| Formula | Space group | Case | Theory | Remark | Result | lab value |
|---|---|---|---|---|---|---|
| MnZnTi₂O₆ | R3 | - | MACE-MPA-0 (machine-learned potential) | - | G_VRH 57.13 GPa; E_VRH 154.6 GPa; elastic stiffness c11 300.5 GPa; elastic stiffness c12 151.3 GPa; elastic stiffness c13 108.0 GPa; elastic stiffness c33 253.7 GPa | - |
| Ti₂TaCo₃ | Cm | - | PET-OMat-S (machine-learned potential) | - | G_VRH 42.82 GPa; E_VRH 118.3 GPa; Poisson's ratio (Voigt–Reuss–Hill average) 0.382; vL (polycrystal) 4.940 km/s; polycrystalline transverse sound velocity 2.160 km/s; Debye temperature from elastic constants 303.6 K | - |
| InBNAs | R3m | lattice parameters set to InBNP values | PBEsol | - | G_VRH 65.98 GPa; E_VRH 174.8 GPa; elastic stiffness c11 280.1 GPa; elastic stiffness c12 104.0 GPa; elastic stiffness c13 91.18 GPa; elastic stiffness c33 373.6 GPa | - |
| In₃GaSe₄ | P3m1 | - | PET-OMAD-S+D3(BJ) (machine-learned potential) | - | G_VRH 14.98 GPa; E_VRH 39.47 GPa; elastic stiffness c11 71.99 GPa; elastic stiffness c12 28.39 GPa; elastic stiffness c13 17.72 GPa; elastic stiffness c33 57.22 GPa | - |
| cubic CaSiO3 perovskite | Pm-3m | - | MACE-MPA-0 (machine-learned potential) | - | G_VRH 169.8 GPa; E_VRH 406.9 GPa; elastic stiffness c11 369.3 GPa; elastic stiffness c12 152.3 GPa; elastic stiffness c44 229.4 GPa; Poisson's ratio (Voigt–Reuss–Hill average) 0.198 | - |
| Li₃Pb | Fm3̄m | - | PET-OMAD-S (machine-learned potential) | - | G_VRH 14.20 GPa; E_VRH 35.96 GPa; elastic stiffness c11 31.76 GPa; elastic stiffness c12 22.62 GPa; elastic stiffness c44 28.88 GPa; Poisson's ratio (Voigt–Reuss–Hill average) 0.267 | - |
| WCo | P6̄m2 | lattice parameters set to WRu values | SevenNet-0 (machine-learned potential) | - | G_VRH 11.92 GPa; E_VRH 34.24 GPa; elastic stiffness c11 136.5 GPa; elastic stiffness c12 116.4 GPa; elastic stiffness c13 69.85 GPa; elastic stiffness c33 84.69 GPa | - |
| La₂FeO₄ | Fmmm | - | MACE-MPA-0 (machine-learned potential) | not the ground state; doubtful | G_VRH 42.87 GPa; E_VRH 115.1 GPa; maximum phonon frequency at Γ (simulation cell) 611.8 cm-1; Poisson's ratio (Voigt–Reuss–Hill average) 0.343; vL (polycrystal) 5.177 km/s; polycrystalline transverse sound velocity 2.532 km/s | - |
| MgNiF₄ | Cmmm | - | PET-OMat-S (machine-learned potential) | - | G_VRH 38.89 GPa; E_VRH 103.2 GPa | - |
| Fe5Co6Pt2Cu | P4mm | - | EAM (force field) | - | G_VRH 70.44 GPa; E_VRH 189.4 GPa; elastic stiffness c11 241.5 GPa; elastic stiffness c12 189.3 GPa; elastic stiffness c13 180.6 GPa; elastic stiffness c33 241.1 GPa | - |
| Ca2TiSnO6 | Pmm2 | - | MACE-MPA-0 (machine-learned potential) | doubtful: the cell is unstable against strain in DFT | G_VRH 35.03 GPa; E_VRH 94.29 GPa; Poisson's ratio (Voigt–Reuss–Hill average) 0.346; vL (polycrystal) 5.846 km/s; polycrystalline transverse sound velocity 2.837 km/s; Debye temperature from elastic constants 402.9 K | - |
| Ba₂HfMnO₆ | P4/mmm | - | SevenNet-l3i5 (machine-learned potential) | not the ground state | G_VRH 94.94 GPa; E_VRH 235.1 GPa; elastic stiffness c11 290.1 GPa; elastic stiffness c12 92.70 GPa; elastic stiffness c13 81.96 GPa; elastic stiffness c33 257.6 GPa | - |
| rock-salt YN | Fm-3m | - | PBE | - | G_VRH 122.0 GPa; E_VRH 291.9 GPa; elastic stiffness c11 317.0 GPa; elastic stiffness c12 81.62 GPa; elastic stiffness c44 125.0 GPa | - |
| Rh | Fm-3m | - | GFN1-xTB (tight binding) | - | G_VRH 83.51 GPa; E_VRH 218.9 GPa; elastic stiffness c11 295.7 GPa; elastic stiffness c12 140.9 GPa; elastic stiffness c44 87.86 GPa; Poisson's ratio (Voigt–Reuss–Hill average) 0.310 | shear modulus 153 GPa, Young's modulus 386.4 GPa (fcc, annealed), C11 412.6 GPa (single crystal, 300 K), C12 194 GPa (single crystal), C44 184 GPa (fcc, 300 K), Poisson's ratio 0.27 |
| ScSbSe₂Te | R3m | - | MACE-MPA-0+D3(BJ) (machine-learned potential) | - | G_VRH 19.93 GPa; E_VRH 49.85 GPa; elastic stiffness c11 70.60 GPa; elastic stiffness c12 19.94 GPa; elastic stiffness c13 16.72 GPa; elastic stiffness c33 54.51 GPa | - |
| cubic SrZrO3 | Pm-3m | - | LDA | - | G_VRH 102.1 GPa; E_VRH 257.4 GPa; elastic stiffness c11 387.9 GPa; elastic stiffness c12 75.01 GPa; elastic stiffness c44 76.18 GPa | SrZrO3 (perovskite, Pnma): Young's modulus 170 GPa |